Calculated properties

Q: What does PBE0 give for Sr₂NiTeO₆ in No. 87 (remark: not the ground state)?
A: The calculated band gap is 3.98 eV.
In experiments on Sr2NiTeO6 (C2/m), the band gap is 3.97 eV (powder, diffuse reflectance).

Task: estimate the PBE result for ZrV₃O₈ in No. 12 (-3% uniaxial deformation along [010], cell otherwise fixed).
Answer: density of states within about 0.4 eV of the Fermi level 0.499 states/eV per atom, spin polarisation near the Fermi level 94.28 %, largest spin moment on one atom 1.017 μB, energy relative to the unstrained cell 11.33 meV/atom and uniaxial stress, positive in tension -12.21 GPa

Q: What does r²SCAN give for NiAs-type molybdenum mononitride?
A: The density of states within about 0.2 eV of the Fermi level is 0.441 states/eV per atom.

Task: estimate the SCAN result for CoPt2Fe in R-3m (remark: doubtful: it includes the strain energy of another functional's geometry).
Answer: energy of formation -0.22 eV per atom

Task: estimate the PBE result for TaZnB₄ in No. 47.
Answer: density of states at the Fermi level 0.182 states/eV per atom, shear modulus (Hill average) 124.4 GPa and Young's modulus (Hill average) 317.7 GPa

Q: What does Stillinger-Weber (force field) give for HgCdTe2 in F-43m?
A: The volume is 33.9 Å³ per atom.

Q: What does RPBE give for V₂RuFe in No. 123?
A: The volume is 13.3 Å³ per atom.

Task: estimate the PBEsol result for LiCoOSe in No. 160 (at 4.5 GPa).
Answer: calculated band gap 0.40 eV

Task: estimate the PBE result for Zr2GeSiO8 in I-4 (+0.8% uniaxial strain along [100]).
Answer: volume 10.5 Å³ per atom

Q: What does PBEsol give for Sc₃Al₂N₅ in No. 71 (remark: without LO-TO splitting)?
A: The top optical phonon is 705 cm⁻¹.

Q: What does PET-OMat-S (machine-learned potential) give for Si₂N₂O (disilicon dinitride oxide) in No. 36 (under uniaxial strain of -1% in the [100] direction)?
A: The lowest optical phonon at the zone centre (negative if imaginary) is 173.7 cm⁻¹.

Q: What does PBEsol give for SrGa₂ (strontium digallide) in No. 191 (under uniaxial strain of +0.8% in the [11̄00] direction)?
A: The mean transverse strain is -0.164 %.